Relaxed structures from a DFT study of I on Se's site in Sb2Se3 (Pnma)

They can include metastable forms and reference structures, such as a clean host or a free molecule. Learned potentials proposed many of the starting structures, and made any amorphous part.

A periodic cell (ISb24Se35, charge +1), relaxed in r2SCAN+rVV10 with forces of up to 0.12 eV/Å left:
60
Lattice="0 0 -11.609 0 -11.9659 0 -12.0115 0 0" pbc="T T T"
Sb -4.274 -8.964 -11.161
Sb -4.273 -0.989 -11.16
Sb -4.279 -4.975 -11.142
Se -10.541 -9.008 -10.988
Se -10.518 -5.025 -10.99
Se -10.539 -1.064 -10.971
Se -6.644 -8.964 -10.092
Se -6.643 -1.01 -10.093
Se -6.632 -4.986 -10.033
Sb -11.742 -6.993 -9.663
Sb -11.757 -3.051 -9.66
Sb -11.723 -11.002 -9.609
Se -3.468 -10.965 -9.361
Se -3.425 -6.982 -9.358
Se -3.433 -2.981 -9.353
Se -9.463 -10.991 -8.168
Se -9.5 -6.935 -8.161
Se -9.511 -3.085 -8.158
Sb -5.626 -10.945 -7.778
Sb -5.573 -6.951 -7.785
Sb -5.585 -2.966 -7.779
Se -0.619 -8.993 -7.302
Se -0.652 -4.989 -7.283
Se -0.618 -0.979 -7.296
Sb -10.157 -8.899 -6.469
Se -4.431 -8.987 -6.395
Se -4.447 -4.952 -6.4
Sb -10.161 -1.143 -6.447
Se -4.433 -0.926 -6.396
Sb -10.298 -5.017 -6.191
Sb -1.893 -10.938 -5.378
Sb -1.72 -6.965 -5.372
Sb -1.718 -2.96 -5.376
Se -7.536 -11.003 -5.174
Se -7.532 -7.032 -5.203
Se -7.534 -3.013 -5.208
Se -11.324 -2.996 -4.356
Se -11.336 -6.993 -4.339
I -11.201 -10.971 -4.205
Sb -6.38 -9.004 -3.809
Sb -6.401 -5.016 -3.826
Sb -6.383 -1.025 -3.812
Se -2.497 -8.966 -3.551
Se -2.492 -4.973 -3.587
Se -2.479 -0.979 -3.552
Se -8.546 -8.975 -2.223
Se -8.568 -4.993 -2.25
Se -8.547 -1.011 -2.223
Sb -0.317 -4.965 -2.049
Sb -0.369 -8.896 -1.855
Sb -0.367 -1.02 -1.837
Se -5.38 -10.972 -1.484
Se -5.382 -6.962 -1.486
Se -5.381 -3.012 -1.483
Se -1.57 -10.925 -0.595
Se -1.58 -6.884 -0.626
Se -1.586 -3.015 -0.632
Sb -7.748 -10.98 -0.414
Sb -7.759 -6.991 -0.437
Sb -7.76 -3.007 -0.435

A periodic cell (ISb24Se35, atomic moments summing to 0.5 μB), relaxed in r2SCAN+rVV10:
60
Lattice="0 0 -11.609 0 -11.9659 0 -12.0115 0 0" pbc="T T T"
Sb -4.266 -8.97 -11.158
Sb -4.272 -4.978 -11.16
Sb -4.269 -1.001 -11.145
Se -10.526 -8.994 -10.987
Se -10.506 -5.015 -10.996
Se -10.531 -1.053 -10.978
Se -6.65 -8.981 -10.122
Se -6.65 -5.005 -10.112
Se -6.649 -1.013 -10.101
Sb -11.745 -3.031 -9.652
Sb -11.72 -10.988 -9.608
Sb -11.729 -7.004 -9.636
Se -3.456 -10.969 -9.366
Se -3.457 -6.985 -9.357
Se -3.467 -2.996 -9.348
Se -9.472 -10.984 -8.155
Se -9.503 -6.944 -8.134
Se -9.518 -3.05 -8.129
Sb -5.619 -6.936 -7.774
Sb -5.649 -2.994 -7.779
Sb -5.607 -10.946 -7.741
Se -0.615 -8.981 -7.348
Se -0.642 -4.987 -7.284
Se -0.629 -0.981 -7.325
Se -4.409 -8.961 -6.412
Sb -10.202 -8.923 -6.43
Se -4.448 -4.961 -6.422
Sb -10.212 -1.089 -6.414
Se -4.431 -0.968 -6.423
Sb -10.281 -4.997 -6.209
Sb -1.721 -6.958 -5.371
Sb -1.714 -2.935 -5.39
Sb -2.131 -10.92 -5.309
Se -7.485 -11.011 -5.201
Se -7.523 -7.037 -5.191
Se -7.534 -3.021 -5.2
Se -11.334 -2.98 -4.358
Se -11.339 -6.992 -4.347
I -11.066 -10.961 -4.072
Sb -6.343 -9.018 -3.802
Sb -6.388 -5.027 -3.81
Sb -6.357 -1.04 -3.816
Se -2.482 -4.964 -3.592
Se -2.536 -8.94 -3.518
Se -2.52 -0.985 -3.529
Se -8.559 -4.998 -2.257
Se -8.519 -8.98 -2.239
Se -8.526 -1.035 -2.238
Sb -0.323 -4.956 -2.008
Sb -0.344 -8.905 -1.896
Sb -0.342 -0.993 -1.886
Se -5.368 -10.987 -1.491
Se -5.367 -6.979 -1.508
Se -5.365 -3.013 -1.491
Se -1.542 -10.924 -0.607
Se -1.579 -6.897 -0.641
Se -1.581 -2.995 -0.643
Sb -7.746 -10.995 -0.436
Sb -7.742 -7.006 -0.434
Sb -7.748 -3.02 -0.437

A periodic cell (ISb24Se35, charge +1), relaxed in r2SCAN+rVV10:
60
Lattice="0 0 -11.609 0 -11.9659 0 -12.0115 0 0" pbc="T T T"
Sb -4.261 -4.97 -11.158
Sb -4.257 -0.997 -11.157
Sb -4.255 -8.951 -11.149
Se -10.529 -1.081 -11.067
Se -10.52 -8.989 -11.043
Se -10.551 -5.025 -10.926
Se -6.619 -8.983 -10.084
Se -6.636 -4.984 -10.077
Se -6.62 -0.986 -10.091
Sb -11.858 -11.008 -9.999
Sb -11.746 -7.029 -9.591
Sb -11.741 -3.004 -9.594
Se -3.418 -10.965 -9.363
Se -3.446 -6.97 -9.343
Se -3.446 -2.983 -9.348
I -9.318 -10.99 -8.219
Se -9.531 -7.009 -8.068
Se -9.529 -2.991 -8.073
Sb -5.613 -6.95 -7.776
Sb -5.611 -2.966 -7.775
Sb -5.565 -10.94 -7.748
Se -0.625 -8.981 -7.253
Se -0.654 -4.983 -7.309
Se -0.619 -0.973 -7.259
Se -4.434 -8.919 -6.392
Sb -10.23 -5.003 -6.352
Se -4.471 -4.95 -6.395
Se -4.432 -0.982 -6.39
Sb -10.321 -8.845 -6.085
Sb -10.31 -1.145 -6.103
Sb -1.749 -10.945 -5.364
Sb -1.769 -6.964 -5.385
Sb -1.766 -2.956 -5.398
Se -7.491 -11.002 -5.164
Se -7.551 -7.03 -5.19
Se -7.559 -3.015 -5.188
Se -11.371 -10.967 -4.283
Se -11.356 -6.956 -4.342
Se -11.363 -3.011 -4.34
Sb -6.354 -9.004 -3.804
Sb -6.426 -5.016 -3.814
Sb -6.361 -1.025 -3.809
Se -2.441 -4.968 -3.573
Se -2.512 -0.986 -3.562
Se -2.499 -8.957 -3.55
Se -8.532 -8.979 -2.243
Se -8.57 -4.991 -2.211
Se -8.536 -1.005 -2.238
Sb -0.298 -8.897 -2.05
Sb -0.31 -1.023 -2.07
Sb -0.354 -4.956 -1.85
Se -5.362 -10.967 -1.504
Se -5.37 -6.964 -1.476
Se -5.366 -3.006 -1.476
Se -1.502 -10.929 -0.703
Se -1.568 -6.946 -0.632
Se -1.568 -2.947 -0.634
Sb -7.737 -10.983 -0.439
Sb -7.741 -6.991 -0.424
Sb -7.738 -3.005 -0.419

A periodic cell (ISb24Se35, charge -1), relaxed in r2SCAN+rVV10:
60
Lattice="0 0 -11.609 0 -11.9659 0 -12.0115 0 0" pbc="T T T"
Se -10.432 -8.886 -11.156
Sb -4.302 -8.903 -11.2
Se -10.444 -1.027 -11.15
Sb -4.332 -4.988 -11.137
Sb -4.22 -0.973 -11.065
Se -10.525 -5.027 -11.046
Se -6.669 -8.973 -10.134
Se -6.637 -0.999 -10.111
Sb -0.449 -11.601 -10.017
Se -6.692 -4.972 -10.04
Sb -0.138 -2.64 -10.028
Sb -11.68 -7.045 -9.866
Se -3.489 -6.966 -9.353
Se -3.496 -10.94 -9.345
Se -3.505 -2.981 -9.313
I -9.317 -10.97 -8.207
Se -9.513 -6.988 -8.093
Se -9.61 -2.968 -8.1
Sb -5.659 -6.933 -7.742
Sb -5.712 -2.955 -7.736
Sb -5.682 -10.926 -7.592
Se -0.642 -9.001 -7.197
Se -0.682 -4.99 -7.229
Se -0.609 -0.954 -7.095
Se -4.388 -8.907 -6.414
Sb -10.22 -4.96 -6.437
Se -4.463 -4.936 -6.426
Se -4.423 -0.962 -6.4
Sb -10.306 -8.793 -6.152
Sb -10.208 -1.194 -6.181
Sb -1.724 -6.97 -5.357
Sb -1.721 -3.044 -5.37
Sb -1.703 -10.903 -5.304
Se -7.49 -7.034 -5.168
Se -7.489 -3.01 -5.164
Se -7.428 -10.976 -5.138
Se -11.323 -6.961 -4.307
Se -11.326 -3.006 -4.305
Se -11.355 -10.946 -4.161
Sb -6.242 -8.962 -3.753
Sb -6.289 -1.037 -3.782
Sb -6.352 -5.025 -3.744
Se -2.49 -8.925 -3.468
Se -2.435 -4.988 -3.515
Se -2.52 -1.026 -3.539
Se -8.491 -8.995 -2.288
Se -8.56 -5 -2.269
Se -8.512 -0.998 -2.268
Sb -0.25 -0.96 -2.234
Sb -0.208 -8.886 -1.98
Sb -0.244 -5.023 -1.842
Se -5.357 -10.97 -1.493
Se -5.428 -6.954 -1.472
Se -5.388 -3.014 -1.51
Se -1.556 -10.971 -0.783
Se -1.568 -2.956 -0.707
Se -1.56 -6.952 -0.589
Sb -7.727 -10.992 -0.417
Sb -7.924 -7.073 -0.412
Sb -7.762 -3.023 -0.447

A periodic cell (ISb24Se35, charge +1), relaxed in r2SCAN+rVV10:
60
Lattice="0 0 -11.609 0 -11.9659 0 -12.0115 0 0" pbc="T T T"
Sb -4.23 -8.953 -11.189
Sb -4.229 -0.996 -11.183
Se -10.489 -9.01 -11.018
Se -10.476 -5.029 -11.008
Sb -4.152 -4.976 -10.979
Se -10.487 -1.043 -11.015
Se -6.611 -8.96 -10.115
Se -6.612 -4.993 -10.131
Se -6.609 -1.015 -10.107
Sb -11.686 -11.005 -9.67
Sb -11.671 -7.015 -9.664
Sb -11.669 -3.029 -9.664
Se -3.39 -10.963 -9.423
Se -3.447 -6.973 -9.308
Se -3.447 -2.993 -9.304
Se -9.549 -10.984 -8.104
Se -9.514 -6.992 -8.072
Se -9.512 -3.009 -8.074
Sb -5.547 -10.935 -7.908
Sb -5.658 -6.969 -7.712
Sb -5.662 -2.942 -7.714
Se -0.703 -8.974 -7.341
Se -0.652 -4.984 -7.309
Se -0.706 -0.994 -7.346
Se -4.437 -8.958 -6.464
Se -4.457 -0.95 -6.454
Se -4.464 -4.954 -6.408
Sb -10.339 -8.98 -6.302
Sb -10.287 -5.003 -6.26
Sb -10.342 -1.029 -6.306
Sb -1.784 -10.946 -5.392
Sb -1.767 -6.952 -5.389
Sb -1.768 -2.984 -5.388
I -7.621 -11.004 -5.2
Se -7.499 -7.021 -5.148
Se -7.505 -3.013 -5.143
Se -11.421 -10.972 -4.345
Se -11.394 -6.982 -4.344
Se -11.395 -2.994 -4.343
Sb -6.364 -5.014 -3.849
Se -2.539 -8.951 -3.578
Se -2.52 -4.973 -3.569
Se -2.538 -0.993 -3.581
Sb -6.257 -8.803 -3.543
Sb -6.266 -1.224 -3.544
Se -8.521 -8.977 -2.201
Se -8.546 -4.997 -2.247
Se -8.52 -1.017 -2.194
Sb -0.369 -8.941 -2.023
Sb -0.356 -4.953 -2.013
Sb -0.371 -0.97 -2.026
Se -5.391 -6.994 -1.55
Se -5.352 -10.975 -1.46
Se -5.391 -2.998 -1.536
Se -1.555 -10.932 -0.679
Se -1.541 -6.939 -0.649
Se -1.542 -2.958 -0.649
Sb -7.773 -6.961 -0.413
Sb -7.769 -3.049 -0.407
Sb -7.731 -10.985 -0.345

A periodic cell (ISb24Se35, charge -1), relaxed in r2SCAN+rVV10 with forces of up to 0.13 eV/Å left:
60
Lattice="0 0 -11.609 0 -11.9659 0 -12.0115 0 0" pbc="T T T"
Sb -4.364 -8.892 -11.213
Sb -4.34 -0.916 -11.173
Sb -4.295 -4.878 -11.039
Se -10.614 -9.089 -10.926
Se -10.578 -5.07 -10.911
Se -10.539 -1.102 -10.948
Se -6.657 -8.944 -9.96
Se -6.667 -4.864 -9.968
Se -6.634 -0.926 -9.94
Sb -11.783 -11.087 -9.574
Sb -11.812 -7.059 -9.572
Sb -11.776 -3.056 -9.6
Se -3.466 -10.933 -9.326
Se -3.495 -6.891 -9.344
Se -3.491 -2.93 -9.26
Se -9.581 -11.04 -8.077
Se -9.583 -7.062 -8.083
Se -9.565 -3.056 -8.052
Sb -5.765 -6.911 -7.965
Sb -5.678 -10.969 -7.942
Sb -5.738 -2.859 -7.748
Se -0.719 -9.047 -7.309
Se -0.665 -5.033 -7.271
Se -0.676 -1.054 -7.244
Se -4.383 -8.81 -6.576
Se -4.431 -4.94 -6.501
Se -4.508 -0.914 -6.355
Sb -10.346 -9.051 -6.286
Sb -10.291 -5.076 -6.245
Sb -10.242 -1.113 -6.226
Sb -1.761 -11.062 -5.349
Sb -1.74 -3.025 -5.339
Se -7.579 -6.966 -5.213
Sb -1.767 -7.022 -5.244
Se -7.58 -2.997 -5.199
I -7.634 -10.887 -5.126
Se -11.393 -11.018 -4.298
Se -11.356 -7.036 -4.275
Se -11.349 -3.068 -4.307
Sb -5.505 -8.264 -4.184
Sb -5.787 -5.346 -4.212
Sb -6.336 -1.208 -3.886
Se -2.478 -9.023 -3.517
Se -2.457 -5.01 -3.499
Se -2.506 -1.058 -3.53
Se -8.544 -4.982 -2.283
Se -8.586 -0.971 -2.28
Se -8.585 -8.894 -2.247
Sb -0.254 -8.998 -1.859
Sb -0.258 -4.994 -1.884
Sb -0.33 -1.011 -1.935
Se -5.408 -2.916 -1.484
Se -5.398 -10.91 -1.399
Se -5.459 -6.937 -1.289
Se -1.575 -10.988 -0.632
Sb -7.869 -10.873 -0.58
Se -1.545 -6.973 -0.618
Sb -7.843 -3.051 -0.582
Se -1.562 -2.998 -0.623
Sb -7.971 -6.954 -0.549

A periodic cell (ISb24Se35, charge -1), relaxed in r2SCAN+rVV10 with forces of up to 0.11 eV/Å left:
60
Lattice="0 0 -11.609 0 -11.9659 0 -12.0115 0 0" pbc="T T T"
Se -10.443 -8.939 -11.172
Se -10.454 -1.161 -11.155
Sb -4.314 -4.948 -11.091
Sb -4.299 -1.023 -11.128
Sb -4.221 -8.963 -11.028
Se -10.554 -5.022 -10.938
Sb -0.343 -10.406 -10.067
Se -6.632 -8.977 -10.039
Se -6.684 -4.983 -9.995
Se -6.661 -0.999 -10.045
Sb -0.192 -7.409 -9.917
Sb -11.689 -2.963 -9.81
Se -3.473 -10.98 -9.296
Se -3.498 -6.967 -9.259
Se -3.469 -2.979 -9.29
I -9.354 -10.998 -8.185
Se -9.625 -7.079 -8.062
Se -9.53 -3.011 -8.053
Sb -5.702 -6.937 -7.661
Sb -5.636 -2.957 -7.709
Sb -5.658 -10.934 -7.616
Se -0.696 -4.989 -7.235
Se -0.651 -9.058 -7.059
Se -0.647 -0.975 -7.137
Se -4.439 -8.921 -6.351
Sb -10.245 -5.087 -6.418
Se -4.419 -0.967 -6.354
Se -4.47 -4.948 -6.349
Sb -10.253 -8.842 -6.137
Sb -10.299 -1.229 -6.111
Sb -1.728 -11.04 -5.284
Sb -1.752 -6.923 -5.332
Sb -1.73 -3.01 -5.319
Se -7.441 -11.014 -5.087
Se -7.503 -7.021 -5.102
Se -7.508 -3.008 -5.097
Se -11.338 -6.973 -4.29
Se -11.326 -3.028 -4.284
Se -11.394 -11.003 -4.099
Sb -6.303 -9.004 -3.737
Sb -6.368 -5 -3.686
Sb -6.275 -1.055 -3.7
Se -2.531 -8.94 -3.515
Se -2.411 -4.999 -3.461
Se -2.497 -1.063 -3.439
Se -8.501 -8.975 -2.198
Sb -0.263 -8.975 -2.213
Se -8.575 -4.998 -2.186
Se -8.497 -0.986 -2.207
Sb -0.231 -1.078 -1.958
Sb -0.226 -4.954 -1.733
Se -5.359 -10.964 -1.417
Se -5.365 -6.963 -1.416
Se -5.412 -3.008 -1.408
Se -1.57 -10.914 -0.76
Se -1.584 -6.97 -0.643
Se -1.563 -3.018 -0.548
Sb -7.742 -10.971 -0.351
Sb -7.742 -6.979 -0.358
Sb -7.904 -2.962 -0.357

A periodic cell (ISb48Se71, charge +1), relaxed in r2SCAN+rVV10:
120
Lattice="0 11.9659 11.609 0 11.9659 -11.609 -12.0115 0 11.609" pbc="T T T"
Se -0.626 10.982 -7.264
Se -0.625 14.948 -7.261
Sb -1.779 8.998 -5.397
Sb -1.746 12.969 -5.359
Sb -6.356 10.963 -3.822
Se -2.51 7.009 -3.559
Se -2.521 10.957 -3.555
Se -2.519 14.975 -3.554
Se -8.525 10.972 -2.253
Sb -0.323 3.056 -2.082
Sb -0.354 10.971 -1.973
Sb -0.351 14.952 -1.972
Sb -0.374 6.977 -1.935
Sb -0.373 18.947 -1.931
Se -5.359 8.973 -1.5
Se -5.351 12.964 -1.504
Se -5.358 16.955 -1.501
Se -1.554 4.988 -0.651
Se -1.554 20.94 -0.652
Se -1.546 8.983 -0.604
Se -1.536 12.963 -0.636
Se -1.546 16.944 -0.604
Sb -7.728 12.96 -0.45
Sb -7.733 8.97 -0.441
Sb -4.265 6.989 0.446
Sb -4.248 10.972 0.442
Sb -4.248 14.964 0.445
Sb -4.264 18.949 0.445
Se -10.508 10.937 0.559
Se -6.645 6.991 1.505
Se -6.622 10.974 1.497
Se -6.623 14.955 1.499
Sb -11.858 12.967 1.595
Se -3.445 12.965 2.246
Se -3.473 4.99 2.253
Se -3.469 8.981 2.255
Se -3.468 16.951 2.255
Se -3.472 20.942 2.254
I -9.286 12.968 3.403
Se -9.508 8.962 3.575
Se -9.508 16.967 3.575
Sb -5.644 5 3.822
Sb -5.639 8.988 3.815
Sb -5.597 12.969 3.832
Sb -5.638 16.951 3.815
Sb -5.645 20.939 3.822
Se -0.641 7 4.299
Se -0.637 10.969 4.314
Se -0.639 14.959 4.314
Se -0.643 18.93 4.297
Se -4.46 3.001 5.182
Se -4.47 6.988 5.185
Se -4.448 10.961 5.194
Se -4.447 14.97 5.194
Se -4.471 18.945 5.185
Se -4.46 22.929 5.181
Sb -10.245 6.926 5.297
Sb -10.241 19.002 5.296
Sb -10.332 10.826 5.533
Sb -10.333 15.104 5.54
Sb -1.777 4.97 6.215
Sb -1.742 8.962 6.249
Sb -1.747 12.965 6.224
Sb -1.747 16.968 6.25
Se -7.531 0.997 6.422
Se -7.541 4.986 6.428
Se -7.547 8.985 6.428
Se -7.547 16.939 6.429
Se -7.54 20.938 6.428
Se -7.509 12.963 6.46
Se -11.378 4.982 7.322
Se -11.375 8.952 7.269
Se -11.377 12.966 7.341
Se -11.372 16.977 7.271
Sb -6.355 2.989 7.789
Sb -6.377 6.98 7.791
Sb -6.347 10.969 7.802
Sb -6.347 14.949 7.805
Sb -6.379 18.936 7.793
Se -2.508 6.956 8.05
Se -2.536 10.981 8.055
Se -2.537 14.948 8.055
Se -8.526 2.986 9.354
Se -8.539 6.975 9.369
Se -8.523 10.96 9.364
Se -8.525 14.962 9.364
Se -8.541 18.948 9.37
Sb -0.321 10.904 9.525
Se -5.367 8.964 10.133
Se -5.367 12.964 10.109
Se -5.37 16.963 10.134
Se -1.505 12.964 10.94
Sb -7.732 4.981 11.165
Sb -7.75 8.967 11.177
Sb -7.748 12.959 11.167
Sb -7.753 16.95 11.177
Sb -4.27 10.962 12.056
Sb -4.272 14.975 12.056
Se -10.507 3.028 12.168
Se -10.479 10.976 12.233
Se -10.479 14.954 12.233
Se -10.498 6.966 12.253
Se -10.501 18.966 12.254
Se -6.644 6.971 13.113
Se -6.646 10.972 13.111
Se -6.646 14.957 13.113
Sb -11.684 4.99 13.626
Sb -11.678 8.988 13.579
Sb -11.662 12.966 13.598
Sb -11.678 16.946 13.58
Sb -11.686 20.947 13.629
Se -3.47 12.967 13.855
Se -9.477 8.999 15.129
Se -9.476 16.93 15.129
Se -9.483 12.966 15.16
Sb -5.635 12.969 15.436
Sb -10.261 10.98 16.966
Sb -10.263 14.95 16.966
Se -11.375 8.984 18.932
Se -11.374 12.966 18.904

A periodic cell (ISb48Se71, charge -1), relaxed in r2SCAN+rVV10:
120
Lattice="0 11.9659 11.609 0 11.9659 -11.609 -12.0115 0 11.609" pbc="T T T"
Sb -0.321 12.367 -10.155
Se -0.659 14.901 -7.239
Se -0.632 11.002 -7.115
Sb -1.743 8.986 -5.404
Sb -1.729 12.936 -5.368
Sb -6.306 10.947 -3.857
Se -2.542 7.01 -3.53
Se -2.554 10.94 -3.534
Se -2.557 15.004 -3.532
Se -8.499 10.95 -2.335
Sb -0.356 14.894 -2.063
Sb -0.25 3.093 -1.988
Sb -0.388 6.997 -1.967
Sb -0.397 10.967 -2.003
Sb -0.248 18.861 -1.864
Se -5.358 8.964 -1.534
Se -5.356 12.942 -1.535
Se -5.387 16.931 -1.529
Se -1.578 20.933 -0.782
Se -1.568 5.008 -0.636
Se -1.558 8.972 -0.572
Se -1.539 12.965 -0.633
Se -1.56 16.947 -0.603
Sb -7.738 8.972 -0.486
Sb -7.735 12.929 -0.479
Sb -4.293 6.992 0.44
Se -10.415 10.902 0.384
Sb -4.247 10.964 0.447
Sb -4.28 14.941 0.399
Sb -4.31 18.889 0.412
Se -6.653 10.964 1.445
Se -6.67 14.923 1.435
Se -6.687 6.998 1.48
Sb -0.221 21.377 1.521
Se -3.494 5.004 2.242
Se -3.495 12.956 2.236
Se -3.506 16.912 2.224
Se -3.491 20.911 2.227
Se -3.533 8.979 2.263
I -9.359 12.93 3.364
Se -9.629 8.977 3.526
Se -9.514 16.919 3.54
Sb -5.669 4.999 3.811
Sb -5.665 16.928 3.812
Sb -5.671 20.914 3.803
Sb -5.717 8.982 3.852
Sb -5.656 12.956 3.853
Se -0.648 6.976 4.304
Se -0.643 10.98 4.293
Se -0.71 18.929 4.349
Se -0.669 14.978 4.358
Se -4.443 3.008 5.142
Se -4.462 18.91 5.14
Se -4.443 22.916 5.139
Sb -10.262 7.011 5.206
Se -4.488 6.999 5.168
Se -4.469 10.956 5.177
Se -4.453 14.94 5.178
Sb -10.229 18.943 5.22
Sb -10.22 10.744 5.43
Sb -10.343 15.052 5.483
Sb -1.767 4.927 6.226
Sb -1.751 8.867 6.219
Sb -1.777 13.055 6.25
Sb -1.735 17.016 6.265
Se -7.491 0.99 6.39
Se -7.521 4.98 6.419
Se -7.527 8.983 6.448
Se -7.523 16.918 6.418
Se -7.502 20.914 6.4
Se -7.5 12.955 6.461
Se -11.361 8.956 7.298
Se -11.357 16.94 7.256
Se -11.386 4.987 7.365
Se -11.411 12.99 7.433
Sb -6.307 2.998 7.759
Sb -6.362 6.967 7.838
Sb -6.339 10.962 7.811
Sb -6.326 14.935 7.819
Sb -6.336 18.908 7.779
Se -2.56 10.939 7.998
Se -2.475 6.951 8.056
Se -2.531 14.936 8.093
Se -8.5 2.968 9.294
Se -8.565 6.976 9.34
Sb -0.266 10.955 9.253
Se -8.531 14.945 9.344
Se -8.524 18.931 9.313
Se -8.529 10.955 9.36
Se -5.385 8.942 10.114
Se -5.377 12.967 10.117
Se -5.383 16.959 10.115
Se -1.588 12.911 10.793
Sb -7.83 4.894 11.141
Sb -7.764 8.931 11.165
Sb -7.761 12.959 11.161
Sb -7.808 16.982 11.156
Se -10.448 3.196 12.011
Sb -4.297 14.999 12.024
Sb -4.259 10.961 12.082
Se -10.486 18.802 12.1
Se -10.495 7.036 12.233
Se -10.47 14.896 12.214
Se -10.485 10.983 12.258
Se -6.67 6.951 13.122
Se -6.645 10.96 13.117
Se -6.66 14.959 13.107
Sb -11.655 4.944 13.429
Sb -11.715 16.946 13.379
Sb -11.71 9.003 13.576
Sb -11.672 12.958 13.61
Se -3.485 12.97 13.836
Se -9.484 8.994 15.123
Se -9.513 16.972 15.083
Se -9.49 13 15.164
Sb -5.664 12.961 15.454
Sb -10.291 10.986 16.95
Sb -10.262 15.062 16.902
Se -11.376 8.977 18.904
Se -11.395 12.957 18.939

A periodic cell (ISb24Se35, charge -1), relaxed in r2SCAN+rVV10 with forces of up to 0.16 eV/Å left:
60
Lattice="0 0 -11.609 0 -11.9659 0 -12.0115 0 0" pbc="T T T"
Sb -4.296 -8.911 -11.177
Sb -4.307 -4.957 -11.152
Se -10.469 -1.031 -11.168
Se -10.489 -8.88 -11.095
Sb -4.16 -0.966 -11.089
Se -10.541 -5.045 -11.013
Se -6.666 -8.982 -10.108
Se -6.672 -4.978 -10.058
Se -6.604 -0.994 -10.117
Sb -0.492 -11.631 -10.05
Sb -11.851 -2.824 -9.87
Sb -11.712 -7.032 -9.717
Se -3.483 -10.94 -9.333
Se -3.486 -6.973 -9.344
Se -3.461 -2.971 -9.32
I -9.339 -10.982 -8.219
Se -9.529 -6.995 -8.099
Se -9.594 -2.93 -8.122
Sb -5.662 -6.935 -7.765
Sb -5.677 -2.954 -7.787
Sb -5.694 -10.938 -7.681
Se -0.699 -4.943 -7.31
Se -0.655 -9.011 -7.233
Se -0.658 -0.958 -7.13
Sb -10.27 -4.962 -6.452
Se -4.452 -8.923 -6.413
Se -4.481 -4.933 -6.429
Se -4.449 -0.963 -6.41
Sb -10.351 -8.826 -6.11
Sb -10.284 -1.114 -6.142
Sb -1.737 -2.995 -5.416
Sb -1.736 -10.855 -5.295
Sb -1.773 -7.009 -5.312
Se -7.518 -7.046 -5.181
Se -7.527 -3.016 -5.179
Se -7.45 -10.999 -5.148
Se -11.324 -6.926 -4.385
Se -11.361 -3.005 -4.302
Se -11.344 -10.953 -4.229
Sb -6.256 -8.996 -3.8
Sb -6.381 -5.026 -3.804
Sb -6.305 -1.044 -3.815
Se -2.528 -0.997 -3.552
Se -2.451 -8.907 -3.476
Se -2.438 -5.002 -3.535
Se -8.499 -9.005 -2.285
Se -8.558 -4.996 -2.256
Se -8.513 -1.008 -2.263
Sb -0.272 -1 -2.213
Sb -0.09 -8.807 -1.751
Sb -0.305 -5.015 -1.848
Se -5.345 -10.975 -1.504
Se -5.405 -6.954 -1.467
Se -5.353 -3.014 -1.498
Se -1.519 -10.914 -0.809
Se -1.498 -2.94 -0.647
Sb -7.866 -7.061 -0.457
Se -1.592 -6.952 -0.55
Sb -7.717 -11.021 -0.427
Sb -7.732 -3.02 -0.435

A periodic cell (ISb24Se35, charge +1), relaxed in HSE06:
60
Lattice="0 0 -11.609 0 -11.9659 0 -12.0115 0 0" pbc="T T T"
Sb -4.271 -8.948 -11.154
Sb -4.281 -4.969 -11.166
Sb -4.27 -0.991 -11.161
Se -10.533 -8.98 -11.03
Se -10.541 -1.071 -11.05
Se -10.56 -5.019 -10.927
Se -6.611 -8.978 -10.102
Se -6.623 -4.984 -10.094
Se -6.61 -0.991 -10.11
Sb -11.83 -11.006 -9.979
Sb -11.709 -7.021 -9.582
Sb -11.705 -3.009 -9.585
Se -3.439 -10.96 -9.386
Se -3.467 -6.971 -9.375
Se -3.469 -2.982 -9.379
I -9.337 -10.988 -8.179
Se -9.546 -7.007 -8.036
Se -9.542 -2.99 -8.042
Sb -5.542 -10.939 -7.771
Sb -5.585 -6.951 -7.791
Sb -5.583 -2.962 -7.789
Se -0.636 -4.985 -7.298
Se -0.616 -8.981 -7.246
Se -0.612 -0.979 -7.244
Se -4.437 -8.93 -6.417
Sb -10.243 -5.002 -6.354
Se -4.47 -4.954 -6.419
Se -4.435 -0.98 -6.415
Sb -10.347 -8.838 -6.068
Sb -10.334 -1.157 -6.087
Sb -1.728 -10.941 -5.378
Sb -1.753 -6.959 -5.392
Sb -1.753 -2.962 -5.402
Se -7.551 -7.021 -5.163
Se -7.557 -3.013 -5.162
Se -7.497 -10.999 -5.147
Se -11.368 -6.963 -4.357
Se -11.377 -3.002 -4.356
Se -11.39 -10.967 -4.29
Sb -6.389 -9.007 -3.79
Sb -6.446 -5.016 -3.798
Sb -6.392 -1.024 -3.795
Se -2.486 -8.953 -3.583
Se -2.429 -4.973 -3.601
Se -2.492 -0.988 -3.593
Se -8.513 -8.977 -2.208
Se -8.548 -4.995 -2.19
Se -8.514 -1.008 -2.205
Sb -0.337 -8.898 -2.061
Sb -0.342 -1.024 -2.076
Sb -0.375 -4.957 -1.89
Se -5.372 -10.969 -1.488
Se -5.379 -6.969 -1.46
Se -5.377 -3.002 -1.457
Se -1.462 -10.937 -0.678
Se -1.557 -6.945 -0.653
Se -1.557 -2.962 -0.655
Sb -7.717 -10.986 -0.43
Sb -7.725 -6.992 -0.416
Sb -7.725 -3.011 -0.413
